Simulation summary

* tetragonal Al4SnBi2Te in I-42m, No. 121: r²SCAN+rVV10 energy of formation -0.06 eV per atom
* monoclinic MgNi15Si8O32 in C2/m, No. 12: r²SCAN+U density 5.21 g/cm³, energy above competing phases 3 meV/atom
* raspite-type PbWO4: r²SCAN+rVV10 energy of formation -2.11 eV per atom [observed: PbWO4 (I41/a): formation enthalpy = -1121 kJ/mol (298 K, Kubaschewski's thermochemical tables)]
* hexagonal La3CuSiS7 in P63, No. 173: r2SCAN meta-GGA energy of formation -1.91 eV per atom
* Hf2PbC in P63/mmc: r²SCAN+rVV10 bulk modulus 140 GPa
* orthorhombic MgTi4N2 in Cmcm, No. 63: r2SCAN meta-GGA (remark: the magnetic order is undecided) largest atomic moment 0.25 μB, magnetisation 0.00 T, size of the spin polarisation at Fermi level 0.00 %, lead of parallel spins over the best other order -4 meV per magnetic atom
* Cs2TiTe3O12 in R-3m: HSE06 hybrid DFT theoretical band gap 3.33 eV
* ScZrCoSi2 in C2/m: r2SCAN meta-GGA (remark: the magnetic order is undecided) net moment 0.10 μB per atom
* trigonal NiHfBr6 in P-31c, No. 163: r²SCAN+rVV10 exfoliation energy 13.0 meV/Å², exfoliation energy without the dispersion term 2.22 meV/Å²
* SrV4O10 in P-1: r2SCAN meta-GGA volume 12.8 Å³ per atom
* hexagonal Zr5GeSb3 in P63/mcm, No. 193, pair: Ge Sb: a learned potential cost of the cheapest exchange of two atoms by a learned potential, in cells that it relaxed and DFT didn't 1.02 eV, height of the lowest other order in the smallest cells, or in any if it lies clearly below the crystal, by a learned potential, in cells that it relaxed and DFT didn't 58 meV per atom
* Sc3Mg4Al in Immm: r2SCAN meta-GGA bulk modulus 53 GPa
* cubic In4SnSe4 in Pa-3, No. 205: r2SCAN meta-GGA net moment 0.00 μB per atom
* Dy3SnSe2 in Immm: r²SCAN+rVV10 energy of formation -1.71 eV per atom
* orthorhombic NbIr in Pmma, No. 51, (311)-oriented surface: r2SCAN meta-GGA surface energy 2.50 J/m²
* columbite CaNb2O6, (010)-oriented surface: r²SCAN+rVV10 surface energy 1.11 J/m²